formula & symmetry & system & theory & volume [Å³/atom] & experiment \\
\hline
ordered In$_{0.5}$Ga$_{0.5}$N & P$\bar{4}$m2, #115 & (100)-plane biaxial strain: -1% & DFT-PBEsol & 13.2 & - \\
ordered Ta$_{2.5}$Nb$_{0.5}$C$_{2}$ & P4/m, #83 & at 3 GPa & CHGNet 0.3.0 (machine-learned potential) & 12.3 & - \\
CdAgNaGeSe$_{4}$ & I$\bar{4}$, #82 & - & PET-MAD-S 1.6 (machine-learned potential) & 27.3 & - \\
ordered In$_{0.25}$Ga$_{0.5}$Al$_{0.25}$As & R3m, #160 & - & GFN1-xTB (tight binding) & 23.7 & - \\
AuK$_{4}$RbAs$_{2}$ & R$\bar{3}$m, #166 & - & MACE-MPA-0+D3(BJ) (machine-learned potential) & 30.9 & - \\
TiSn2 & I4/mmm & - & DFT (r2SCAN) & 21.0 & - \\
PtSrTeO$_{6}$ & P312, #149 & (0001)-plane biaxial strain: -1.5% & MACE-MPA-0 (machine-learned potential) & 14.6 & - \\
La6Zn4AlIn & I4/mmm & - & r2SCAN+SOC & 27.4 & - \\
Bi$_{2}$Hg & P$\bar{3}$m1, #164 & - & DFT-PBEsol & 30.5 & - \\
double perovskite MgBa$_{2}$TeO$_{6}$ & - & - & DFT (LDA) & 12.9 & - \\
NbMo3Pd8 & C2/m & - & AM05 & 14.6 & - \\
hexagonal VSi$_{2}$ & - & - & DFT-PBEsol & 12.4 & volume = 12.82 Å³/atom (diffraction) \\